Computed values

ordered W₀.₅Mo₀.₅Se₂ (P3m1) | vdW-DF-C09 | E_f: -0.40 eV atom⁻¹
HgCoV₃O₁₀ (C2/m) | PBE+U | net magnetic moment μ: 0.27 μB/atom
Sb4Se3SI4 (Pm), +2% uniaxial strain along [100] | PBE0@PBE | calculated VBM–CBM gap: 2.57 eV
Tl₂TeCl₆ (Fm3̄m), ε_biax = +1.5% in the (001) plane, all other strains zero | DFT (PBEsol) | calculated smallest valence-to-conduction band gap at the same k-point: 2.514 eV
Sc6InSnC2 (Fm-3m), -2% uniaxial strain along [110] | MACE-MPA-0 (machine-learned potential) | volume: 18.3 Å³/atom
ordered GaP₀.₂₅As₀.₇₅ (Cm) | DFT (LDA) (remark: doubtful: it includes the strain energy of another functional's geometry) | E_f: -0.32 eV atom⁻¹
cubic PbHfO₃ | HSEsol | calculated VBM–CBM gap: 3.41 eV [measured: PbHfO3 (perovskite, Pbam): band gap = 3.4 eV (optical measurement)]
NiSi₂ (Fm3̄m), -2.25% axial strain in the [110] direction | MACE-MPA-0 (machine-learned potential) | volume: 13.4 Å³/atom [measured: unstrained NiSi2 (Fm-3m): volume = 13.17 Å³/atom (diffraction)]
NaFeSn (P6₃/mmc) | SevenNet-0 (machine-learned potential) (remark: not the ground state) | K_0: 43 GPa
EuZrS₂F₂ (P4mm) | SevenNet-0 (machine-learned potential) | volume: 16.1 Å³/atom
B2 CaCd (Pm3̄m) | PET-OMat-S (machine-learned potential) | E_f: -0.36 eV atom⁻¹
TiWSi (P6̄2m) | DFT (PBE) | electronic density of states near the Fermi level (within about 0.2 eV): 0.875 states/eV per atom